Ag3Cu3Al2 [Pm] by DFT-LDA -> E_f -0.1 eV/atom
LiCoF4 [P21/c], ε_[010] = -1%, uniaxial by GGA-PBE -> net magnetization 0.0 μB/atom
Cr3TiSi4 [R3] by GGA-PBEsol -> near-Fermi-level density of states (DOS, window half-width ≈ 0.2 eV) 0.696 states/eV per atom
cubic BAs [F-43m] by GW (G₀W₀@LDA) -> theoretical lowest direct band-gap energy E_dir 4.156 eV; vs measured: smallest direct gap = 4.12 eV (zinc blende, 300 K, spectroscopic ellipsometry)
RuPt [R-3m] by AM05 -> atomic volume 14 Å³/atom
ordered Sc0.5In0.25Al0.25N [Cmmm], ε_[100] = +2%, uniaxial by MACE-MPA-0 (machine-learned potential) -> E_strain 4.715 meV atom⁻¹, uniaxial stress (tension positive) 6.633 GPa
Hg3S2Se [I-4m2] by PET-MAD-S 1.6 (machine-learned potential) -> atomic volume 27 Å³/atom
ordered Hf0.5Zr0.5C [P4/mmm], ε_[001] = -2.4%, uniaxial by GGA-PBEsol -> average transverse strain 0.437 %
ordered Cd0.5Zn0.5Se0.5Te0.5 [Pmm2], (001) in-plane biaxial strain of +2%, no out-of-plane cell relaxation by rev-vdW-DF2 (remark: without LO-TO splitting) -> highest phonon wavenumber at q = 0 (without LO–TO splitting) 198 cm⁻¹
NbMoS4 [Pmma], at 2 GPa by rVV10 (remark: doubtful) -> near-Fermi-level density of states (DOS, window half-width ≈ 0.4 eV) 0.465 states/eV per atom
Ti3Ta3Al2C4 [P-3m1] by MACE-MPA-0 (machine-learned potential) -> C44 128.0 GPa
CdSc2SnO6 [P-6m2] by r2SCAN meta-GGA -> atomic volume 13 Å³/atom
ordered Zr0.5Ti0.5O2 [I-4m2], (001) plane strained biaxially by +1.5% by GW (G₀W₀@PBE) -> theoretical electronic band gap 3.6 eV; vs measured: unstrained Zr0.5Ti0.5O2 (alloy, Pbcn): band gap = 3.65 eV (diffuse reflectance at room temperature)
ordered Ge0.625Si0.375 [Cm] by GFN1-xTB (tight binding) -> atomic volume 23 Å³/atom
TiRuTe [F-43m], (111) plane strained biaxially by +4.5% by GGA-PBE -> average electron effective mass 0.72 mₑ
tin(II) sulfate, freestanding sheet by GGA-PBE -> ionisation energy 8.0 eV